DFT results

According to DFT-HSE06, SrMg2Sb2 (strontium magnesium antimonide) [P-3m1] has a theoretical electronic band gap of 1.50 eV.
According to DFT-HSE06, AgCdGaTe3 [C222] has a theoretical electronic band gap of 1.00 eV.
At the DFT-HSE06 level, FeSnSbO6 [P-31c] shows a theoretical electronic band gap of 3.54 eV.
At the DFT-HSE06 level, Rb4OBr2 [I4/mmm] shows a theoretical electronic band gap of 1.71 eV.
According to DFT-r2SCAN, DyCd [Pm-3m] (remark: 4f levels left out) has a theoretical electronic band gap of 0.00 eV.
According to DFT-HSE06, MgHgSe2 (magnesium mercury selenide) [I-42d] has a theoretical electronic band gap of 1.64 eV.
According to DFT-HSE06, K2GeSe3 [P-1] has a theoretical electronic band gap of 2.70 eV.
According to DFT-r2SCAN, CaGa2Si2O8 [C2/c] has a theoretical electronic band gap of 4.61 eV.
At the r2SCAN+rVV10 level, Sc6NiTe2 [P-62m] shows a theoretical electronic band gap of 0.00 eV. As measured, it has a band gap of 0 eV (a metal, no gap).
According to DD-r2SCANH with spin-orbit coupling, Y3BiO7 (yttrium bismuth oxide) [Cmcm] has a theoretical electronic band gap of 3.92 eV.
At the DD-r2SCANH level, K2MgF4 [I4/mmm] shows a theoretical electronic band gap of 12.78 eV.
According to r2SCAN+rVV10, AlSb3O6 [Cmc21] has a theoretical electronic band gap of 3.39 eV.
At the DFT-HSE06 level, Cd5Te4Se [P3m1] shows a theoretical electronic band gap of 1.15 eV. When Cd5Te4Se (alloy, F-43m) is measured, the band gap is 1.43 eV (photoluminescence).
At the DFT-HSE06 level, Ba3Ti2O7 [I4/mmm] shows a theoretical electronic band gap of 3.39 eV.
At the DFT-HSE06 level, LaVO4 (lanthanum orthovanadate) [P2_1/c] shows a theoretical electronic band gap of 5.15 eV. In the lab, LaVO4 (P21/c) shows a band gap of 3.5 eV (monoclinic monazite, powder).
According to DD-RSH-CAM with spin-orbit coupling, BiGaO3 [Pcca] has a theoretical electronic band gap of 3.68 eV.